Simulation summary

At the HSEsol level, Ag24SbP7Se32 (Cm) shows a V/N of 24.1 Å3/atom.
Experiment gives FeTaTe3 (P21) a volume of 25.28 Å³/atom (diffraction). At the r2SCAN+rVV10 level, FeTaTe3 (P21/m) shows a V/N of 26.8 Å3/atom.
At the r²SCAN level, GaScO3 (R-3) shows a V/N of 10.6 Å3/atom.
According to HSE06, GaCd2CuTe4 (I-4) has a V/N of 31.2 Å3/atom.